DFT results

A two-dimensional (2D) nanosheet of ordered WS1.5Se0.5 (biaxially strained in plane by +0.75%) was studied in Stillinger-Weber (force field), where its strain energy equals 1.564 meV/atom and its avg. in-plane σ2D (tension > 0) equals 1.124 N/m.
Within PET-OMat-S (machine-learned potential), C6TaV4W (No. 174) (-1.6% (0001) biaxial strain) is found to have a cell volume per atom of 10 A^3/atom.
Re7Ta3 (No. 156) was studied in MACE-MPA-0 (machine-learned potential) (remark: without LO-TO splitting), where its highest optical phonon frequency at Γ equals 159 cm-1.
Within DFT (PBE), chalcopyrite zinc tin arsenide (No. 122) is found to have a cell volume per atom of 26 A^3/atom. Measurements on ZnSnAs2 (I-42d) find a volume of 25.04 Å³/atom (diffraction).
MoS4Ta (No. 164) (+1.6% (10-10) biaxial strain) was studied in r²SCAN+rVV10, where its calculated energy band gap equals 0.0 eV.
A two-dimensional (2D) nanosheet of Bi2GeTe4 was studied in DFT (r2SCAN), where its ionization potential equals 5.4 eV.
Co3NTl (No. 221) (AFM, alternating (111) planes) was studied in DFT (PBEsol), where its electronic DOS in a window of about ±0.4 eV centered on the Fermi energy equals 1.099 states/eV per atom, its maximum site-projected spin moment equals 0.551 Bohr magnetons and its E − E(FM start) equals 35.63 meV per Co atom.
FeMnTa2 (No. 123) was studied in r²SCAN+rVV10, where its total magnetic moment per atom equals 0.2 μB/atom.
CoH2O2 (No. 8) was studied in DFT (PBEsol), where its cell volume per atom equals 7 A^3/atom.
Within DFT (PBE), a two-dimensional (2D) nanosheet of ordered W0.5Mo0.5Se2 (biaxially strained in plane by +0.8%) is found to have an E_vac − E_CBM of 3.8 eV.
Within PBE+D3(BJ), Zr2SSeTe2 (P3m1) (+2% uniaxial strain along [1-100]) is found to have a cell volume per atom of 26 A^3/atom.
Within DFT (PBE), BiInNi2 (No. 71) is found to have an electronic DOS in a window of about ±0.2 eV centered on the Fermi energy of 0.647 states/eV per atom and a mean magnitude of the group velocity on the Fermi surface of 5.284 10⁵ m/s.
antiperovskite Fe3NRh was studied in DFT (PBE), where its ρ equals 8.334 g/cm³, its mean distance to the closest neighbouring atom equals 2.080 Å, its unit cell dimension a equals 3.841 Å and its Rh-site bond length averaged over the 12 nearest neighbours equals 2.716 Å.
Within r²SCAN+rVV10, cuprous bromide-IV (No. 129) (remark: without LO-TO splitting) is found to have a highest optical phonon frequency at Γ of 171 cm-1. Experimentally, CuBr (F-43m) has a highest zone-centre phonon of 138 cm⁻¹ (single crystal, 80 K, Raman).
Within DFT (PBEsol), Co4CuPdPt2 (No. 10) is found to have a cell volume per atom of 12 A^3/atom.
Pb2HfTiO6 (Pmm2) was studied in DFT (PBEsol), where its longest Ti bond length in the first coordination shell equals 2.034 Å.
Within DFT (PBEsol), AgHfS2 (No. 160) is found to have a cell volume per atom of 18 A^3/atom.
hexagonal gallium(III) nitride (+1.2% (11-20) biaxial strain) was studied in GFN1-xTB (tight binding), where its cell volume per atom equals 13 A^3/atom. In the lab, unstrained GaN (P63mc) shows a volume of 11.52 Å³/atom (diffraction).
ordered Ta0.5Nb0.5N (No. 5) was studied in PBE0@PBE, where its calculated smallest valence-to-conduction band gap at the same k-point equals 2.017 eV.
CdF6FeMg (No. 15) was studied in DFT (r2SCAN), where its maximum site-projected spin moment equals 3.700 Bohr magnetons.
KLaO6Ti2 (No. 123) was studied in SevenNet-0 (machine-learned potential), where its formation energy per atom equals -3.1 eV/atom.
ordered BaZr0.5Ti0.5O3 (No. 123) (cell parameters taken from Sr2ZrTiO6) was studied in DFT (PBE), where its lowest zone-center optical phonon frequency (negative if imaginary) equals -275.8 cm-1.
A sheet of SnPtSe4 (-2% biaxial strain in its plane) was studied in DFT (PBEsol), where its calculated smallest valence-to-conduction band gap at the same k-point equals 1.189 eV.
AgTe3 (Im-3m) (-1.5% uniaxial strain along [111]) was studied in MACE-MPA-0 (machine-learned potential), where its strain energy equals 0.627 meV/atom and its applied uniaxial stress (σ > 0 for tension) equals -0.454 GPa.
Within PBE+D3(BJ), a sheet of SnSSe (+1.2% biaxial strain in its plane) (remark: doubtful) is found to have an ionization potential of 6.1 eV.
S4Se2Zr3 (No. 2) was studied in r²SCAN+D3(BJ), where its cell volume per atom equals 24 A^3/atom.
Within DFT (PBEsol), ordered Ta1.5Nb0.5VN3 (No. 150) (+1.6% (0001) biaxial strain) is found to have a cell volume per atom of 11 A^3/atom.
Within DFT (r2SCAN), ordered NiSi0.75Ge0.25 (No. 6) (-3.6% (010) biaxial strain) (remark: doubtful) is found to have a strain energy of 18.23 meV/atom.
Within DFT (r2SCAN), As2In3Sb (No. 156) is found to have a ρ of 5.552 g/cm³, a mean distance to the closest neighbouring atom of 2.683 Å, a unit cell dimension a of 4.427 Å, a lattice parameter c of 21.72 Å and an In-site bond length averaged over the 4 nearest neighbours of 2.714 Å.
TiWO5 (Pmc21) was studied in DFT (PBE) (remark: doubtful), where its conduction-band effective mass equals 1.48 m_e.
Within DFT (PBEsol), BaSrTi2O6 (Amm2) (-0.5% biaxial strain in the (010) plane) is found to have a conduction-band effective mass of 0.62 m_e.
Within DFT (PBE), high-temperature hexagonal cesium trichlorocuprate(II) (under an applied pressure of 1 GPa) is found to have a volumetric change of -5.765 %.